{"formula": "zinc metasilicate", "sg": "C2/m, No. 12", "case": "uniaxially strained by +3% along [010]", "xc": "LAK", "CBM effective mass [mₑ]": 0.33}
{"formula": "Ta₃W₄", "sg": "R3, No. 146", "case": "+4.5% shear, axes [11̄00] and [112̄0]", "xc": "r²SCAN", "electronic density of states near the Fermi level (within about 0.2 eV) [states/eV per atom]": 0.633}
{"formula": "Rb₂GeS₃", "sg": "C2/m, No. 12", "case": "-1% (100) biaxial strain", "measured": "unstrained Rb2GeS3 (C2/m): volume 30.40 Å³/atom (296 K, diffraction)", "xc": "MACE-MPA-0+D3(BJ) (machine-learned potential)", "volume [Å³ per atom]": 30}
{"formula": "tellurium", "sg": "Pm3̄m, No. 221", "xc": "LDA", "electronic density of states near the Fermi level (within about 0.4 eV) [states/eV per atom]": 0.548}
{"formula": "Re4Te7S", "sg": "Cm", "xc": "rev-vdW-DF2", "avg. NN distance at the Re site (6 neighbors) [Å]": 2.699}
{"formula": "aluminum nitride", "sg": "F4̄3m, No. 216", "measured": "AlN (F-43m): smallest direct gap 5.93 eV (film, spectroscopic ellipsometry)", "xc": "HSE06", "calculated minimum direct band gap [eV]": 5.510}
{"formula": "zinc-blende indium antimonide", "case": "+1.5% (001) biaxial strain", "xc": "r²SCAN", "strain-induced change in total energy [meV/atom]": 2.796, "mean biaxial stress (tension positive) [GPa]": 0.850}
{"formula": "tetragonal calcium titanate", "sg": "I4/mcm, No. 140", "measured": "CaTiO3 (Pnma): formation enthalpy -1660.6 kJ/mol (298 K)", "xc": "TPSS", "remark": "doubtful: it includes the strain energy of another functional's geometry", "E_form [eV per atom]": -3.2}
{"formula": "PdO₈ICl", "sg": "R3, No. 146", "xc": "r2SCAN+rVV10", "E_form [eV per atom]": 0.0}
{"formula": "Mg₂ZnO₃", "sg": "Pmmm, No. 47", "case": "external pressure of 1.5 GPa", "xc": "PBEsol", "volume [Å³ per atom]": 9}
{"formula": "Mn₃CuF₈", "sg": "P2/m, No. 10", "xc": "PBE+U", "largest local spin magnetic moment μ_spin [μB]": 4.662}
{"formula": "cubic scandium nitride", "xc": "LDA", "electronic density of states near the Fermi level (within about 0.2 eV) [states/eV per atom]": 0.035, "G_Hill [GPa]": 172.2, "modulus of elasticity (Hill average) [GPa]": 409.8, "C11 [GPa]": 445.8, "C12 [GPa]": 107.9, "C44 [GPa]": 174.3}
{"formula": "Mg₃Cd₄HgSe₈", "sg": "Pm, No. 6", "case": "under biaxial strain of +2% in the (010) plane, other dimensions fixed", "xc": "LDA", "calculated minimum direct band gap [eV]": 0.597}
{"formula": "ordered In₀.₅Ga₀.₅Se", "sg": "P4/ncc, No. 130", "xc": "rev-vdW-DF2", "density ρ [g/cm^3]": 5.504, "mean nearest-neighbour distance [Å]": 2.594, "unit-cell edge length a [Å]": 8.189, "unit-cell parameter c [Å]": 6.163, "d_min(Ga–any atom) [Å]": 2.433}
{"formula": "Zn₂SnGeO₆", "sg": "R3, No. 146", "xc": "PBE+rVV10L+U", "calculated minimum direct band gap [eV]": 1.946}
{"formula": "ordered TiS₀.₅Se₁.₅", "case": "two-dimensional crystal", "xc": "LDA", "electronic density of states near the Fermi level (within about 0.2 eV) [states/eV per atom]": 0.258}
{"formula": "Sb₃GaAs₄", "sg": "P3m1, No. 156", "case": "external pressure of 3 GPa", "xc": "PBEsol", "unit-cell edge length a [Å]": 4.668, "unit-cell parameter c [Å]": 11.29, "density ρ [g/cm^3]": 5.727, "mean nearest-neighbour distance [Å]": 2.682, "shortest As nearest-neighbour distance [Å]": 2.639, "maximum first-shell As–neighbour separation r_max [Å]": 2.820}
{"formula": "BaPbHf₂S₆", "sg": "P4/mmm, No. 123", "case": "lattice fixed to that of BaPbTi₂S₆", "xc": "PBEsol", "mean nearest-neighbour distance [Å]": 2.555, "avg. NN distance at the Hf site (6 neighbors) [Å]": 2.367}
{"formula": "MgFeAs", "sg": "Pnma, No. 62", "xc": "PBE", "largest local spin magnetic moment μ_spin [μB]": 1.430}
{"formula": "BaSrHfPbO₆", "sg": "F4̄3m, No. 216", "case": "lattice fixed to that of BaSrHfTiO₆", "xc": "r²SCAN", "CBM effective mass [mₑ]": 0.41}
{"formula": "SnPbSeTe", "sg": "Pmn21", "case": "at 3 GPa", "xc": "rev-vdW-DF2", "CBM effective mass [mₑ]": 0.18}
{"formula": "La₂Mn₂O₃Se₂", "sg": "I4/mmm, No. 139", "case": "spin-paired calculation", "xc": "PBE", "volume [Å³ per atom]": 16}
{"formula": "Tl₄AsF", "sg": "R3̄m, No. 166", "xc": "PBEsol", "density ρ [g/cm^3]": 9.899, "mean nearest-neighbour distance [Å]": 2.692, "unit-cell edge length a [Å]": 5.369, "unit-cell parameter c [Å]": 18.37, "mean distance between the Tl site and its first-shell neighbors [Å]": 3.094}
{"formula": "cubic lead titanate", "measured": "PbTiO3 (tetragonal perovskite, P4mm): bulk modulus 88 GPa (single crystal, Brillouin light scattering)", "xc": "PBEsol", "bulk modulus [GPa]": 192}
{"formula": "Co₃Ni₂Si₁₀", "sg": "R3̄m, No. 166", "case": "uniaxially strained by -3% along [11̄00]", "xc": "PET-OMat-S (machine-learned potential)", "volume [Å³ per atom]": 13}
{"formula": "normal spinel copper(II) gallate", "xc": "MACE-MPA-0 (machine-learned potential)", "polycrystalline longitudinal elastic wave velocity v_l [km s⁻¹]": 5.984, "isotropic aggregate V_S [km s⁻¹]": 2.906, "Debye temperature from elastic constants [K]": 441.0}
{"formula": "Sc₂InAlO₆", "sg": "R3, No. 146", "case": "+2% (0001) biaxial strain", "xc": "PBE", "unit-cell edge length a [Å]": 5.373, "unit-cell parameter c [Å]": 13.95, "density ρ [g/cm^3]": 4.682, "mean nearest-neighbour distance [Å]": 2.017, "shortest Al nearest-neighbour distance [Å]": 1.943, "maximum first-shell Al–neighbour separation r_max [Å]": 2.018}
{"formula": "Cu₂GaAlO₄", "sg": "P2/m, No. 10", "case": "external pressure of 10 GPa", "xc": "PBE", "CBM effective mass [mₑ]": 0.57}
{"formula": "Na₂CrGe₃O₉", "sg": "P1, No. 1", "xc": "PBE+U", "unit-cell edge length a [Å]": 6.428, "b-axis length [Å]": 6.629, "unit-cell parameter c [Å]": 10.32}
{"formula": "ordered Ta₀.₅Nb₀.₅C", "sg": "P3m1, No. 156", "xc": "LDA", "electronic density of states near the Fermi level (within about 0.4 eV) [states/eV per atom]": 0.329}
{"formula": "NbZrTaO₆", "sg": "P3m1, No. 156", "xc": "MACE-MPA-0 (machine-learned potential)", "lowest ω_opt(Γ) (< 0 if imaginary) [cm^-1]": 64.08}
{"formula": "Mg₆SnO₇", "sg": "R3̄m, No. 166", "xc": "PBE", "directionally averaged hole effective mass (harmonic mean) [mₑ]": 1.376}